crystal, symmetry, system, functional, remark, result, experiment
TaPt3, Pmmn, -2% biaxial strain in the (001) plane, DFT (r2SCAN), -, unit-cell parameter a 4.498 Å; lattice constant b 5.460 Å; unit-cell edge length c 4.990 Å; calculated density 20.76 g/cc; mean nearest-neighbour distance 2.728 Å; distance from platinum to the closest atom in its first coordination shell 2.725 Å, "TaPt3 (Pmmn): a = 4.56, b = 5.538, c = 4.874 Å (diffraction, on the paper's own axes)"
scandium oxide (Sc2O3), R-3c, at 2 GPa, DFT-PBEsol, -, unit-cell parameter a 5.308 Å; unit-cell edge length c 14.08 Å; calculated density 4.000 g/cc; mean nearest-neighbour distance 2.053 Å; distance from scandium to the closest atom in its first coordination shell 2.053 Å; longest Sc bond length in the first coordination shell 2.180 Å, Sc2O3 (Ia-3) at ambient pressure: density = 3.9 g/cm³
Na3Eu3GaAs4, P6_3mc, -, PBE+U, -, unit-cell parameter a 9.654 Å; unit-cell edge length c 7.498 Å, -
Zr2CN, C2/m, -0.8% uniaxial strain along [010], DFT (LDA), -, unit-cell parameter a 12.22 Å; lattice constant b 3.181 Å; unit-cell edge length c 7.782 Å; calculated density 7.192 g/cc; mean nearest-neighbour distance 2.264 Å; distance from carbon to the closest atom in its first coordination shell 2.255 Å, -
Cr3RuCN3, P3m1, -, DFT-PBEsol, -, unit-cell parameter a 2.710 Å; unit-cell edge length c 10.51 Å; calculated density 7.728 g/cc; mean nearest-neighbour distance 1.985 Å, -
HoBi, Fm-3m, -, DFT-PBEsol, not the ground state, unit-cell parameter a 6.263 Å; calculated density 10.11 g/cc; mean nearest-neighbour distance 3.132 Å, "a = 6.21 Å (single crystal, 6 K, low-temperature single-crystal X-ray diffraction)"
PdPtGe, Amm2, -, DFT-PBEsol, -, unit-cell parameter a 3.549 Å; lattice constant b 11.43 Å; unit-cell edge length c 6.660 Å; calculated density 13.80 g/cc; mean nearest-neighbour distance 2.503 Å; distance from palladium to the closest atom in its first coordination shell 2.443 Å, -
SbVS4, P3m1, -1% biaxial strain in the (0001) plane, PBE+D3(BJ), -, unit-cell parameter a 3.434 Å; unit-cell edge length c 11.53 Å; calculated density 4.247 g/cc; mean nearest-neighbour distance 2.488 Å; distance from antimony to the closest atom in its first coordination shell 2.578 Å; longest Sb bond length in the first coordination shell 2.578 Å, -
Cu3Se2Te, P3m1, -, DFT-PBEsol, -, unit-cell parameter a 3.969 Å; unit-cell edge length c 17.89 Å; calculated density 6.479 g/cc; mean nearest-neighbour distance 2.424 Å; distance from copper to the closest atom in its first coordination shell 2.355 Å; longest Cu bond length in the first coordination shell 2.682 Å, -
HfVS4, P-6m2, no spin, PBE+D3(BJ), -, unit-cell parameter a 3.341 Å; unit-cell edge length c 11.64 Å; calculated density 5.279 g/cc; mean nearest-neighbour distance 2.450 Å, -
PtPd5Ge2Si, Pm, +1% uniaxial strain along [100], DFT-PBE, -, unit-cell parameter a 6.708 Å; lattice constant b 3.510 Å; unit-cell edge length c 6.698 Å; calculated density 10.90 g/cc; mean nearest-neighbour distance 2.503 Å; distance from silicon to the closest atom in its first coordination shell 2.499 Å, -
PbZr3O4F6, Fm-3m, at 8 GPa, DFT-PBEsol, -, unit-cell parameter a 10.75 Å; calculated density 7.052 g/cc; mean nearest-neighbour distance 2.151 Å; distance from oxygen to the closest atom in its first coordination shell 2.115 Å; longest O bond length in the first coordination shell 2.115 Å; volumetric change -4.139 %, -
NiAgIn4, I422, -, DFT-PBE, -, unit-cell parameter a 6.791 Å; unit-cell edge length c 5.475 Å; calculated density 8.231 g/cc; mean nearest-neighbour distance 2.842 Å; distance from indium to the closest atom in its first coordination shell 2.894 Å; longest In bond length in the first coordination shell 3.606 Å, -
Be3InPBi2, P-6m2, -, DFT-PBE, -, unit-cell parameter a 3.673 Å; unit-cell edge length c 13.31 Å; calculated density 6.310 g/cc; mean nearest-neighbour distance 2.468 Å, -
Ge5SnSiC5, Pm, +1% uniaxial strain along [010], DFT-PBEsol, -, unit-cell parameter a 6.145 Å; lattice constant b 3.282 Å; unit-cell edge length c 8.327 Å; calculated density 5.638 g/cc; mean nearest-neighbour distance 1.933 Å; distance from carbon to the closest atom in its first coordination shell 1.560 Å, -
CoRu3Si4, Pm, at 6 GPa, DFT-PBE, -, unit-cell parameter a 5.650 Å; lattice constant b 2.919 Å; unit-cell edge length c 6.244 Å; calculated density 7.652 g/cc; mean nearest-neighbour distance 2.380 Å; distance from silicon to the closest atom in its first coordination shell 2.333 Å, -